| crystal | space group | case | measured | theory | remark | result |
|---|---|---|---|---|---|---|
| CuInSTe | I212121 | - | - | PBEsol | - | atomic volume 25.0 Å3/atom |
| CsKAu2 | P4/mmm | - | - | PET-OMat-S (machine-learned potential) | - | elastic stiffness constant C<sub>44</sub> 6.94 GPa |
| alpha-manganese monosulfide | Fm-3m, cubic | - | volume 17.82 Å³/atom (diffraction) | PBE | not the ground state; doubtful | atomic volume 16.4 Å3/atom |
| 1T-HfS2 | P-3m1 | +1% biaxial strain in the (0001) plane | unstrained HfS2 (hexagonal, P-3m1): a = 3.64, c = 5.84 Å, density 6 g/cm³ | PBE+D3(BJ) | - | unit-cell edge length a 3.634 angstrom; lattice parameter c 5.733 angstrom; D<sub>calc</sub> 6.144 g/cm3; mean nearest-neighbor separation 2.543 angstrom; minimum first-shell distance around S 2.543 angstrom; longest S–X distance (X = first-shell neighbor) 2.543 angstrom |
| TlTaO<sub>3</sub> | Pbcm, orthorhombic | - | - | PBEsol | doubtful | atomic volume 17.7 Å3/atom |
| CsRbPbCl6 | F-43m | - | - | rSCAN | doubtful | hole effective mass (harmonic mean over directions) 1.535 m₀ |
| zinc-blende boron monophosphide | F-43m, cubic | +2.4% equibiaxial strain in (001) | unstrained BP (F-43m): volume 11.77 Å³/atom (diffraction) | GFN1-xTB (tight binding) | - | atomic volume 12.4 Å3/atom |
| SrPbCl<sub>4</sub> | P4/nmm, tetragonal | - | - | r2SCAN+D3(BJ) | - | atomic volume 27.1 Å3/atom |
| Hf<sub>2</sub>ZrCr<sub>2</sub>N<sub>5</sub> | I4/mmm, tetragonal | - | - | WC | - | electronic density of states near the Fermi level (within about 0.2 eV) 0.391 states/eV per atom; DOS spin polarization near E<sub>F</sub> 24.32 %; maximum site-projected spin moment 2.230 μB |
| Cd<sub>4</sub>S<sub>2</sub>TeSe | P1, triclinic | - | - | PBEsol | - | hole effective mass (harmonic mean over directions) 0.191 m₀; energy relative to the Pm ordering with 46% unlike pairs 4.457 meV atom⁻¹ |
| In4Al2P5As | Pmm2 | on the lattice of Ga4Al2P5As | - | HSE06 | - | theoretical direct band gap 2.142 eV |
| CaCdPb | P-62m, hexagonal | uniaxial [1-100] strain of -1% | - | PBEsol | - | unit-cell edge length a 7.616 angstrom; lattice parameter c 4.752 angstrom; D<sub>calc</sub> 7.462 g/cm3; mean nearest-neighbor separation 3.057 angstrom; minimum first-shell distance around Ca 3.280 angstrom; longest Ca–X distance (X = first-shell neighbor) 3.951 angstrom |